cubic barium stannate was studied in HSE06+D3, where its shear modulus (isotropic average) equals 109 GPa, its E_iso equals 270 GPa, its orientation-averaged Poisson's ratio equals 0.236, its elastic modulus C11 equals 318 GPa, its elastic modulus C12 equals 96.3 GPa and its elastic modulus C13 equals 96.3 GPa. Measurements on BaSnO3 (Pm-3m) find a shear modulus of 99.9 GPa (cubic, ceramic), a Young's modulus of 244 GPa (ceramic, 298 K, 95% dense) and a Poisson's ratio of 0.22 (ceramic, 298 K, 95% dense, derived from measured E and G). Within vdW-DF-cx, C15 Zn2Hf is found to have an E_form of -0.2 eV per atom. Within HSE06+D3, beta-silver molybdate (remark: D3 may have made this false; the highest polar mode's) is found to have a frequency of the q = 0 transverse optical mode of 815 1/cm. Within r2SCANh, magnesite (magnesium carbonate) is found to have an elastic modulus C33 of 163 GPa, an elastic modulus C44 of 60.6 GPa and an elastic modulus C66 of 98.1 GPa. Measurements on it find a C33 of 156 GPa (ultrasonic), a C44 of 54.8 GPa (magnesite, 298 K) and a C66 of 93 GPa (Brillouin scattering). AgAuTe4 (P2/c) was studied in DFT-r2SCAN (remark: without LO-TO splitting), where its top zone-centre optical mode equals 170 1/cm. In the lab, it shows a highest zone-centre phonon of 158 cm⁻¹ (300 K, polarized Raman). orthopyroxene-type manganese metagermanate was studied in HSEsol, where its mean atomic volume equals 12 Å³ per atom. Experimentally, it has a volume of 12.20 Å³/atom (diffraction). Within DFT-r2SCAN, sodium triborate (NaB3O5) (P21/c) is found to have an E_form of -2.5 eV per atom. In the lab, it shows a formation enthalpy of -2299.1 kJ/mol (monoclinic, 298 K). Ti4Ni2O (Fd-3m) was studied in DFT-HSE06, where its magnetic moment per atom equals 0.5 μB/atom. Within r2SCAN+U, harmonic, inverse spinel nickel ferrite (Imma) (remark: without LO-TO splitting) is found to have a top zone-centre optical mode of 701 1/cm. As measured, NiFe2O4 (spinel, Fd-3m) has a highest zone-centre phonon of 700 cm⁻¹ (powder, Raman). Within BEEF-vdW, layered perovskite Sr2RuO4 (I4/mmm) is found to have an E_form of -2.1 eV per atom. Within DFT-PBEsol, pyrite-type zinc disulfide is found to have a lattice parameter along the a axis of 5.891 angstrom. When ZnS2 (Pa-3) is measured, a = 5.954 Å (pyrite, synthesized under high pressure). half-Heusler NiYSb was studied in BLYP, where its E_form equals -0.9 eV per atom. NaBO2 (R-3c) was studied in revPBE, where its E_form equals -2.2 eV per atom. In the lab, it shows a formation enthalpy of -977 kJ/mol, or -2.53 eV/atom (298.15 K). La3CuO2S3 (Pnma) (on the r2SCAN structure) was studied in HSE06 with spin-orbit coupling, where its calculated bandgap equals 1.8 eV. C15 Ir2Y was studied in r2SCAN+D4, where its mean atomic volume equals 18 Å³ per atom. When Ir2Y (Fd-3m) is measured, the volume is 17.58 Å³/atom (diffraction). Within DFT-PBEsol, MnBr2 (P-3m1) is found to have a mean atomic volume of 27 Å³ per atom. Ag8GeS6 (Pna21) (based on the r2SCAN crystal structure) was studied in G0W0@r2SCAN, plus r2SCAN's shift by spin-orbit coupling, where its calculated bandgap equals 1.5 eV. As measured, it has a band gap of 1.4 eV (single crystal). nichromite (nickel chromite) was studied in DFT-PBEsol, where its lattice parameter along the a axis equals 8.188 angstrom. As measured, it has a = 8.32 Å (H1_1 (spinel type), diffraction). Within DFT-HSE06, spinel cadmium chromium sulfide (Fd-3m) (at the r2SCAN+rVV10 geometry) (remark: on the structure from r²SCAN+rVV10) is found to have a high-frequency dielectric constant of 7.32. Experimentally, CdCr2S4 (Fd-3m) has an electronic permittivity of 7.84 (295 K, infrared reflectance). alpha-tellurium dioxide (based on the r2SCAN crystal structure) was studied in G0W0@HSE06, where its calculated bandgap equals 5.0 eV. As measured, it has an optical gap of 3.75 eV (α). Within PBE+D3, sodium iridate (Na2IrO3) (C2/m) is found to have an E_form of -1.3 eV per atom. Within r2SCAN+U, rock-salt uranium monoxide is found to have a spin magnetic moment of U of 2.33 μB. Within SCAN, hafnium tin carbide MAX phase (P63/mmc) is found to have a shear modulus (isotropic average) of 94.0 GPa, an E_iso of 234 GPa, an orientation-averaged Poisson's ratio of 0.246, an elastic modulus C11 of 263 GPa, an elastic modulus C12 of 75.8 GPa and an elastic modulus C13 of 109 GPa. As measured, it has a Young's modulus of 237 GPa. Within vdW-DF2, hexagonal YAlO3 (P63/mmc) is found to have a mean atomic volume of 12 Å³ per atom. When it is measured, the volume is 12.34 Å³/atom (diffraction).